Simulation summary

ZrInAl₂ (space group No. 123) was studied in r²SCAN, where its enthalpy of formation equals -0.36 eV atom⁻¹.

NbV₅Mo₆ (space group No. 71) was studied in r²SCAN, where its enthalpy of formation equals -0.11 eV atom⁻¹.

Within r²SCAN, Fe₂Ge₃ (space group No. 116) is found to have an enthalpy of formation of 0.10 eV atom⁻¹.

CaAu₉Bi₂ (space group No. 194) was studied in r²SCAN, where its enthalpy of formation equals -0.20 eV atom⁻¹.

LaAc2CuS5 (space group Cmc21) was studied in r²SCAN, where its enthalpy of formation equals -2.15 eV atom⁻¹.

Within r²SCAN+U, Mg₆MnVO₈ (space group No. 123) is found to have an enthalpy of formation of -2.78 eV atom⁻¹.

ordered Mg₀.₅Zn₀.₅Al (space group No. 139) was studied in r²SCAN, where its enthalpy of formation equals 0.03 eV atom⁻¹.

Within r²SCAN+rVV10, C₁₄H₁₁NO₂ (space group No. 2) is found to have an enthalpy of formation of -0.10 eV atom⁻¹.

Ni3S8 (space group R-3) was studied in r²SCAN, where its enthalpy of formation equals -0.30 eV atom⁻¹.

Within r²SCAN+rVV10, CsNa₃Pb₄Br₁₂ (space group No. 204) is found to have an enthalpy of formation of -1.33 eV atom⁻¹.

Cu₃Ag (space group No. 12) was studied in r²SCAN, where its enthalpy of formation equals 0.07 eV atom⁻¹.

Within r²SCAN, C14 ZrFe₂ (space group No. 194) is found to have an enthalpy of formation of -0.20 eV atom⁻¹. In the lab, ZrFe2 (Fd-3m) shows a formation enthalpy of -75 kJ/mol (298.15 K, value recommended from a review of earlier thermodynamic measurements).